Calculated properties

When I substituting for Se (site 1 of 3) in Mg2Cd3Se5 (I-4m2) (1 in 25) is calculated with HSE06, the theoretical largest spacing between adjacent energy levels near the Fermi level is 2.124 eV and the theoretical HOMO-LUMO gap is 0.000 eV.

When Pb4S2SeTe (P4mm) is calculated with BEEF-vdW, the theoretical largest spacing between adjacent energy levels near the Fermi level is 0.511 eV and the theoretical HOMO-LUMO gap is 0.511 eV.

In experiments on Ca3GeO (Imma), the optical gap is 0.8 eV (from a Tauc plot for a direct gap, at room temperature, by diffuse reflectance, on a pressed powder). When Cu substituting for Ca in cubic antiperovskite Ca3GeO (Pm-3m) (1 in 21) is calculated with HSE06, the theoretical largest spacing between adjacent energy levels near the Fermi level is 0.434 eV and the theoretical HOMO-LUMO gap is 0.000 eV.

When lead replacing silver (4-fold site) in tetragonal Ag6SiSO8 (No. 141) (1 in every 12 substituted) is calculated with r²SCAN, the theoretical largest spacing between adjacent energy levels near the Fermi level is 0.299 eV and the theoretical HOMO-LUMO gap is 0.000 eV.

When indium replacing aluminum (site 5 of 8) in monoclinic Al8As7Sb (No. 8) (1 in every 16 substituted) is calculated with HSE06, the theoretical largest spacing between adjacent energy levels near the Fermi level is 1.773 eV and the theoretical HOMO-LUMO gap is 1.773 eV.

We ran DSH on As substituting for N in C2NH8Br (P21/m) (1 in 4) and found that its theoretical largest spacing between adjacent energy levels near the Fermi level is 7.779 eV and its theoretical HOMO-LUMO gap is 7.779 eV.

We ran HSE06 on a neutral chlorine-site vacancy in orthorhombic K2PdF3Cl (No. 38) (supercell of 28 atoms) (remark: doubtful) and found that its theoretical largest spacing between adjacent energy levels near the Fermi level is 2.570 eV.

When bismuth replacing strontium in cubic SrCa3O4 (No. 221) (1 in every 4 substituted) is calculated with HSE06, the theoretical largest spacing between adjacent energy levels near the Fermi level is 3.728 eV and the theoretical HOMO-LUMO gap is 0.000 eV.